DFT results

| Crystal | Space group | System | Method | Remark | Electron affinity [eV] | measured |
|---|---|---|---|---|---|---|
| rock-salt LiCl | Fm-3m | (001) surface, 15.4 Å film | GGA-PBE | - | 1.22 | - |
| InGa3C3 | P-6m2, hexagonal | (11-20) surface, film thickness 3.4 Å | WC | - | 4.00 | - |
| SiSe2 | I-42d | (110) surface, 12.1 Å film | r²SCAN | - | 4.19 | - |
| Ba2S3 | I41md, tetragonal | (110) surface, film thickness 6.5 Å | GGA-PBE | - | 2.28 | - |
| alpha-quartz BeF2 | P3121 | (0001) surface, 7.0 Å film | PBE+D3 | - | 2.48 | - |
| ordered InTe0.5S0.5 | Pmn21, orthorhombic | (100) surface, film thickness 6.3 Å | GGA-PBEsol | - | 4.80 | - |
| ScTaO4 | I41md | (110) surface, 9.5 Å film | GGA-PBEsol | - | 4.04 | - |
| Ga3AlP3As | Cm | (010) surface, 9.8 Å film | GGA-PBE | - | 4.32 | - |
| ordered W0.5Mo0.5S2 | Cm, monoclinic | 2D form, 2-layer slab | r2SCAN+rVV10 | doubtful | 4.24 | - |
| ordered In0.5Ga0.5Se | R3m, rhombohedral | 2D form, 4-layer slab | optB88-vdW | doubtful | 5.17 | - |
| Ge2ScSbTe5 | Cm | (010) surface, 11.9 Å film | r²SCAN | - | 3.90 | - |
| SnGeSiN4 | - | (100)-cut slab, around 14 Å in thickness, indices relative to the ordered structure's axes | r²SCAN | - | 4.91 | - |
| ordered MoS1.5Se0.5 | P21/m, monoclinic | 2D form, 2-layer slab | DFT-LDA | - | 4.24 | - |
| ordered PbS0.5Te0.5 | R-3m, rhombohedral | (11-20) surface, film thickness 8.9 Å | DFT-LDA | - | 3.68 | - |
| germanium | - | (111) surface, slab thickness 13.3 Å, H-passivated | HSE | - | 3.88 | - |
| Ga3AlAs2P2 | Cm, monoclinic | (010) surface, film thickness 3.9 Å | optB88-vdW | - | 3.86 | - |
| 2H-molybdenum ditelluride | - | 2D form, 3-layer slab | HSE03 | - | 3.82 | MoTe2 (P63/mmc): electron affinity = 4.14 eV (film, 5.6 nm, UPS valence edge combined with the Tauc gap) |
| ThCr2Si2-type BaZn2P2 | - | (100) surface, film thickness 4.0 Å | GGA-PBEsol | - | 2.26 | - |
| rock-salt barium oxide | - | (001) surface, film thickness 5.5 Å | HSE06@PBE | - | 1.02 | BaO (Fm-3m): electron affinity = 1 eV (single crystal, approximate value, optical) |
| GaAlP2 | R3m | (11-20) surface, 7.8 Å film | HSE06@PBE | - | 3.95 | - |
| InCu3O2 | R-3m, rhombohedral | (0001) surface, film thickness 13.1 Å | GGA-PBE | - | 3.97 | - |
| ordered Sc0.8Al0.2N | Immm, orthorhombic | (010) surface, film thickness 8.9 Å | LAK | - | 2.90 | - |
| Al3P2As | Imm2, orthorhombic | (100) surface, film thickness 5.8 Å | HSE06@PBE | - | 4.94 | - |
| GeSiO4 | Cmmm | (010) surface, 6.1 Å film | PBE0@PBE | - | 4.58 | - |